{"compound": "tetragonal ordered InP0.5As0.5", "space_group": "P-4m2, #115", "system": "sulfur dopant on an arsenic site, site fraction 1/8", "method": "revPBE+D3(BJ)", "remark": "doubtful: it includes the strain energy of another functional's geometry", "substitution energy [eV]": -0.21}
{"compound": "ScGe2SbTe5", "space_group": "P3m1", "system": "Bi substituting for Ge (site 2 of 2), 1 in 8", "method": "DFT-r2SCAN", "remark": "doubtful: it includes the strain energy of another functional's geometry", "substitution energy [eV]": 0.34}
{"compound": "hexagonal La2O2S", "method": "SevenNet-l3i5+D3(BJ) (machine-learned potential)", "formation energy [eV/atom]": -3.30, "observed": "formation enthalpy = -1724 kJ/mol, or -3.573 eV/atom (powder, average of compiled experimental values)"}
{"compound": "monoclinic Si2CO6", "space_group": "C2, #5", "system": "nitrogen dopant on a carbon site, site fraction 1/4", "method": "DFT-PBE", "remark": "doubtful", "net spin moment of the cell [μB]": 1}
{"compound": "hexagonal TaNbCP", "space_group": "P-6m2, #187", "method": "DFT-PBE", "elastic constant C13 [GPa]": 58.11, "elastic constant C33 [GPa]": 502.4, "elastic constant C44 [GPa]": 61.66, "Poisson's ratio (Hill average)": 0.382}
{"compound": "MgHgSe2", "space_group": "P3m1", "system": "(11-20) surface, 4.3 Å film", "method": "WC", "calculated smallest direct gap [eV]": 2.364}
{"compound": "tetragonal ScTaPd6", "space_group": "P4/mmm, #123", "method": "DFT-PBEsol", "remark": "doubtful", "density of states within about 0.4 eV of the Fermi level [states/eV per atom]": 0.208}
{"compound": "YAgO2", "space_group": "P63/mmc", "system": "Cl substituting for O, 1 in 16", "method": "vdW-DF-C09", "remark": "doubtful: the moment doesn't fit the electron count, so bands are partly filled on this k-mesh", "net spin moment of the cell [μB]": 0.889, "largest spin moment on one atom [μB]": 0.191}
{"compound": "AuSb2", "space_group": "Pa-3", "system": "(001) surface, 6.7 Å film", "method": "MACE-MPA-0 (machine-learned potential)", "surface energy [J/m2]": 0.36}
{"compound": "rhombohedral ordered InSe0.5S0.5", "space_group": "R3m, #160", "system": "two-dimensional crystal, number of layers: 3", "method": "PBE+D3(BJ)", "mean distance to the nearest neighbour [Å]": 2.598, "height between the outermost atoms [Å]": 21.62, "mean spacing of the layers [Å]": 8.173}
{"compound": "(10-10) hexagonal GaN surface", "system": "5.5 Å thin film", "method": "DFT-r2SCAN", "remark": "doubtful: it includes the strain energy of another functional's geometry", "surface energy [J/m2]": 1.70}
{"compound": "orthorhombic MgGaAlO4", "space_group": "Imma, #74", "system": "neutral vacancy on the gallium sublattice, 28-atom supercell", "method": "DFT-HSE06", "calculated widest gap near the Fermi level [eV]": 3.433, "calculated gap between filled and empty levels [eV]": 0.000, "net spin moment of the cell [μB]": 3, "largest spin moment on one atom [μB]": 0.428}
{"compound": "Mo3S4Te2", "space_group": "Cm", "system": "sheet, 2 layers", "method": "PBE+D3(BJ)", "mean distance to the nearest neighbour [Å]": 2.469, "height between the outermost atoms [Å]": 9.919, "mean spacing of the layers [Å]": 6.382}
{"compound": "monoclinic InNbO4", "space_group": "P2/c, #13", "system": "neutral vacancy on the indium sublattice, 24-atom supercell", "method": "mBJ", "net spin moment of the cell [μB]": 3, "largest spin moment on one atom [μB]": 1.321}
{"compound": "(11-20) rhombohedral AgAl surface", "space_group": "R-3m, #166", "system": "5.8 Å thin film", "method": "optB88-vdW", "surface energy [J/m2]": 0.85}
{"compound": "cubic Zr4C3N", "space_group": "Pm-3m, #221", "system": "neutral carbon antisite on the nitrogen site, 32-atom supercell", "method": "DFT-PBEsol", "mean outward shift of the defect site's first shell of neighbours [Å]": -0.003, "largest shift of a host atom [Å]": 0.008}